Compound  Symmetry  System  Method  Remark  Result  experimental value
baryte (BaSO4)  -  -  optB86b-vdW  -  bulk modulus B 59 GPa  bulk modulus 58.5 GPa (barite-type orthorhombic, powder, high-pressure x-ray diffraction)
α-CuN3  -  based on the r2SCAN crystal structure  HISS  -  calculated E_g^dir 2.80 eV  band gap 4.17 eV
eitelite Na2MgC2O6  -  based on the r2SCAN crystal structure  RPA  Reuss's bound; only a stand-in for this quantity  bulk modulus B 74 GPa  bulk modulus 71.1 GPa (single crystal, synchrotron single-crystal XRD in a diamond-anvil cell to 13.7 GPa)
rock-salt CaTe  Fm-3m, no. 225  after r2SCAN+rVV10 structural relaxation  QSGW  -  calculated energy gap 3.5 eV  optical gap 4.1 eV
Ga4SnS7 (gallium tin sulfide)  Pc, no. 7  -  BLYP  -  formation energy -0.7 eV per atom  -
Fe2Ge3 (iron germanide)  P-4c2, no. 116  -  HSEsol  -  spin magnetic moment of Fe 2.53 μB  -
orthorhombic K3SbS4  -  -  rVV10  -  lattice parameter along the a axis 10.622 angstrom; unit cell dimension b 11.254 angstrom; lattice parameter c 7.669 angstrom  a = 10.731, b = 11.279, c = 7.709 Å (powder, 295 K, synchrotron X-ray diffraction, on the paper's own axes)
AlCaSiN3  Cc, no. 9  based on the r2SCAN crystal structure  QSGW  -  calculated E_g^dir 6.56 eV  AlCaSiN3 (orthorhombic, Cmc21): band gap 4.91 eV
1T-VSe2  -  -  rev-vdW-DF2  without LO-TO splitting  highest-frequency Γ mode without LO–TO splitting 336 1/cm  -
rock-salt LiBr  Fm-3m, no. 225  -  rVV10  -  bulk modulus B 29 GPa  bulk modulus 23.8 GPa (NaCl structure, 298 K, adiabatic)
Ni3Sn-type LaAl3  P63/mmc  -  rev-vdW-DF2  -  formation energy -0.5 eV per atom  formation enthalpy -176 kJ/mol, or -0.456 eV/atom (powder, direct calorimetry)
wurtzite BeO  P63mc  -  BLYP  -  highest Γ phonon frequency (with NAC) 1061 1/cm  zone-centre LO phonon 1085 cm⁻¹ (wurtzite, single crystal, A1)
MoSi2-type Al2Os  -  -  r²SCAN0  -  mean atomic volume 14 Å3/atom  -
CrCl2 (chromium chloride)  Pnnm, no. 58  -  SCAN  -  calculated energy gap 1.7 eV  -
monoclinic TlGaSe2  C2/c  -  rVV10  it relaxed far from the starting structure  lattice parameter along the a axis 10.973 angstrom; unit cell dimension b 10.969 angstrom; lattice parameter c 15.836 angstrom; beta 102.97 °  a = 10.772, b = 10.771, c = 15.636 Å (monoclinic layered, literature crystal structure, on the paper's own axes)
bcc Ba  -  -  LDA  -  elastic stiffness c33 13.6 GPa; elastic stiffness c44 12.0 GPa; elastic stiffness c66 12.0 GPa  C44 10 GPa (bcc)
intermetallic Rh2VSn  I4/mmm, no. 139  -  vdW-DF3-opt2  -  mean atomic volume 15 Å3/atom  volume 15.04 Å³/atom (diffraction)
Ni3S4 (nickel sulfide)  Fd-3m, no. 227  -  OFR2  -  spin magnetic moment of Ni 0.00 μB  -
α-NbBiO4  -  -  RPBE  -  mean atomic volume 15 Å3/atom  volume 13.83 Å³/atom (diffraction)
rock-salt BaS  -  -  HSE06+D3  -  mean atomic volume 31 Å3/atom  volume 32.58 Å³/atom (diffraction)
KCl (potassium chloride)  -  -  r²SCAN+D3  -  bulk modulus B 21 GPa  bulk modulus 17.35 GPa (295 K)
La5Ge3 (lanthanum germanide)  P63/mcm, no. 193  -  GGA-PBEsol  -  mean atomic volume 29 Å3/atom  -
double perovskite BiNaCs2Cl6  -  -  SCAN  -  lattice parameter along the a axis 10.819 angstrom  a = 10.843 Å (298 K, diffraction)
AlSb (aluminum antimonide)  -  -  PET-OMAD, Reuss's bound at 300 K, on a structure that the potential relaxed and DFT didn't  -  bulk modulus B 51 GPa  bulk modulus 58.1 GPa
Cs2CuNbSe4 (cesium copper niobium selenide)  Fddd, no. 70  after r2SCAN+rVV10 structural relaxation  CAM-B3LYP  -  calculated E_g^dir 5.61 eV  -
InVO4  Cmcm  -  r²SCAN+D4, Reuss's bound, as under hydrostatic pressure  -  bulk modulus B 81 GPa  bulk modulus 69 GPa (CrVO4-type)
CaO (calcium oxide)  -  -  r²SCANh  -  lattice parameter along the a axis 4.789 angstrom  a = 4.81 Å (face-centred cubic)
CsSmCdSe3 (cesium samarium cadmium selenide)  Cmcm, no. 63  -  r²SCANh  -  formation energy -1.7 eV per atom  -
Ag2PdO2 (silver palladium oxide)  Immm, no. 71  -  rVV10  -  mean atomic volume 14 Å3/atom  volume 13.56 Å³/atom (diffraction)
YNi2B2C  I4/mmm  -  vdW-DF2  -  longitudinal elastic wave velocity 6.46 km/s; transverse speed of sound 3.32 km/s; Debye temp. 487 K  Debye temperature 525 K (body-centred tetragonal borocarbide, single crystal, from elastic constants, resonant ultrasound spectroscopy)
rock-salt SrSe  Fm-3m  on the r2SCAN+rVV10 structure  r²SCAN+rVV10 with independent particles and r²SCAN+rVV10's gap, where absorption reaches 1 per μm  by direct transitions alone, 0.59 eV above the indirect gap  calculated optical band gap energy 3.18 eV  optical gap 3.73 eV (NaCl type, 300 K, absorption edge)
AgBiP2S6  P-1  -  r²SCAN  -  unit cell dimension b 7.343 angstrom; lattice parameter c 9.809 angstrom; interaxial angle alpha 93.85 °; beta 90.34 °; γ 96.10 °  a = 6.383, b = 7.144, c = 9.537 Å (single crystal, 298 K, single-crystal X-ray diffraction, on the paper's own axes)